Within the RPA on the volume (on r2SCAN's orbitals), 2H-CuAlO$_{2}$ is found to have a RPA equilibrium volume of 10.11 Å3/atom. In the lab, it shows a volume of 9.99 Å³/atom (diffraction).